In the lab, YCl3 (C2/m) shows a volume of 31.05 Å³/atom (diffraction).
Task: estimate the DFT-PBEsol result for YCl3 (P63/m).
Answer: average volume per atom 23.0 Å^3/atom

Q: What does PBE+D3(BJ) give for ordered Bi₂Te₁.₅S₀.₅Se (#6)?
A: The average volume per atom is 30.3 Å^3/atom.

Q: What does PET-MAD-S 1.6 (machine-learned potential) give for BaTlSiH (P3m1)?
A: The average volume per atom is 24.2 Å^3/atom.

Task: estimate the DFT-PBEsol result for YTeF (#129).
Answer: average volume per atom 19.9 Å^3/atom

Q: What does DFT (LDA) give for MoSiC₂ (#186)?
A: The average volume per atom is 11.3 Å^3/atom.

Measurements on LaHg (Pm-3m) find a volume of 28.85 Å³/atom (diffraction).
Q: What does DFT-PBE give for B2 LaHg?
A: The average volume per atom is 30.0 Å^3/atom.

Q: What does DFT-PBEsol give for Rh₂SbSe₈ (#2)?
A: The average volume per atom is 21.0 Å^3/atom.

Task: estimate the r2SCAN+D3(BJ) result for BiAs₃SeTe₅ (#8).
Answer: average volume per atom 29.5 Å^3/atom

Task: estimate the DFT-PBEsol result for ordered Al₀.₂₅Ga₀.₇₅N (#215).
Answer: average volume per atom 11.1 Å^3/atom

Experimentally, TaN (P-6m2) has a volume of 10.78 Å³/atom (diffraction).
Task: estimate the DFT-PBEsol result for WC-type TaN.
Answer: average volume per atom 10.7 Å^3/atom

Task: estimate the DFT-r2SCAN result for ScAl₄InN₆ (#12).
Answer: average volume per atom 9.6 Å^3/atom

Q: What does MACE-MPA-0+D3(BJ) (machine-learned potential) give for Pb4HfZrTi2O12 (I4mm)?
A: The average volume per atom is 13.6 Å^3/atom.

When FeBr2 (P-3m1) is measured, the volume is 25.63 Å³/atom (293 K, diffraction).
Q: What does rVV10 give for CdI2-type FeBr2 (P-3m1)?
A: The average volume per atom is 25.0 Å^3/atom.

In the lab, WSi2 (I4/mmm) shows a volume of 13.48 Å³/atom (diffraction).
Task: estimate the DFT (LDA) result for hexagonal WSi₂ (#180).
Answer: average volume per atom 13.2 Å^3/atom

Q: What does PET-OMat-S (machine-learned potential) give for ordered Ga₀.₇₅Al₀.₂₅Sb₀.₂₅P₀.₂₅As₀.₅ (#6)?
A: The average volume per atom is 24.4 Å^3/atom.

Q: What does SevenNet-0 (machine-learned potential) give for Li₃GaAl₂O₆ (#12)?
A: The average volume per atom is 8.6 Å^3/atom.